Calculated properties

Formula, Space group, System, Theory, Result, lab value
NbI2Br2, Immm, "temperature: 900, carriers: holes, doping: 19", r2SCAN, "AMSET p-type PF_best/PF_worst at 900 K and the optimal doping for the best axis 1.5; figure of merit zT at 900 K and optimal hole doping, using an assumed value of κl 0.34; deformation potential constant for holes 1.0 eV; ion-clamped dielectric constant passed to AMSET 6.3", -
CuNb2CS2, "P3m1, trigonal", -, r2SCAN with the coupling to phonons, "γ (r2SCAN, with SOC correction if any) 5.70 mJ/(mol K²)", -
Ba2ScSbO6, "Fm-3m, cubic", -, HSE06, calculated lowest direct bandgap 5.40 eV, "band gap 4.2 eV (powder, diffuse reflectance)"
La2In3Sn3, "P4mm, tetragonal", -, r2SCAN, "ωp,mid/ωp,max (principal values) 1; fraction of incident solar radiation absorbed by a flat surface 28 %; daylight transmittance at a film thickness of 10 nm 20 %; −Re(ε)/Im(ε) at a wavelength of 633 nm 0.77; reflectance at 633 nm 72 %; reflectivity difference ΔR between polarisations at λ = 633 nm 2 points", -
zinc-blende magnesium telluride, -, -, r2SCAN, hydrostatic piezoelectric strain constant 0.0 pC/N; maximum shear piezoelectric coefficient 6.3 pC/N; max. thickness-shear k² 1.2 %; piezoelectric sensing figure of merit of a clamped film 1.92 GV/m, -
V6RhSi, "Pm-3, cubic", -, r2SCAN+rVV10, volumetric mass density 6.98 g/cm3; energy above the convex hull of competing phases 23 meV/atom; cohesive energy per atom 5.45 eV atom⁻¹; total density of states (TDOS) at EF 1.13 per eV per atom, -
cerium(IV) germanate (CeGeO4), "I4_1/amd, tetragonal", -, HSE06, "maximum phonon frequency ω_max at Γ (HSE06, no NAC) 847 1/cm; HSE06-calculated scattering efficiency S of the strongest Raman band above 50 cm⁻¹ 422.7 10⁻⁹ per cm and steradian; HSE06-calculated total Raman efficiency S_tot for shifts above 50 cm⁻¹ without LO lines 1261.4 10⁻⁹ per cm and steradian; area of the most intense Raman band as a percentage of the total spectral area (HSE06) 34 %; wavenumber of the most intense Raman band calculated with HSE06 773 1/cm", -
ScPt2In2, "P-3m1, trigonal", -, r2SCAN+rVV10, atomic volume 19.8 Å3/atom, -
monoclinic disilver carbonate, -, (100) slab, r2SCAN+rVV10, E_surf 0.54 J/m2, -
C15 LuIr2, -, -, r2SCAN, ΔHf -0.88 eV atom⁻¹, -
W2Mo5, R-3m, -, "phonons alone in r2SCAN, at 300 K", r2SCAN electron mean free path at 300 K 13.5 nm, -
InGeTe, "R-3m, rhombohedral", -, HSE06 with spin-orbit coupling, "signed inversion gap at the HSE06 level (positive if normal, negative if inverted) -0.32 eV; HSE06+SOC band gap 0.02 eV; HSE06 topologically non-trivial gap 0.02 eV", -
NaAlO2, Pna21, -, GW (G₀W₀@r2SCAN), calculated Eg 7.38 eV, -
Sc2Pt, "Pnma, orthorhombic", (210) slab, r2SCAN, E_vac − EF 3.73 eV, -
InAl(BO3)2, R-3, "temperature: 300, mass of: In, mass: 27.0", "Boltzmann equation in r2SCAN, with In's mass set to 27", "coherence fraction κC/(κP + κC) at 300 K from r2SCAN BTE calculations with one element's mass modified 1.40 %; r2SCAN BTE 4ph share of heat-carrying phonon scattering at T = 300 K with mass substitution on one element 3.3 %; mean free path Λ50 at which the normalized cumulative κ_lat reaches 0.5 (r²SCAN BTE, one element's mass modified, T = 300 K) 43.4 nm; κph,a (300 K, r2SCAN BTE, modified mass for one atomic species) 32.18 W/m·K; κL along b at 300 K (r2SCAN, phonon BTE, modified mass for one element) 32.18 W/m·K; κL along c at 300 K (r2SCAN BTE, mass of one atomic species changed) 24.82 W/m·K", -
In2GaP3, "I-4m2, tetragonal", -, r2SCAN, atomic volume 23.8 Å3/atom, -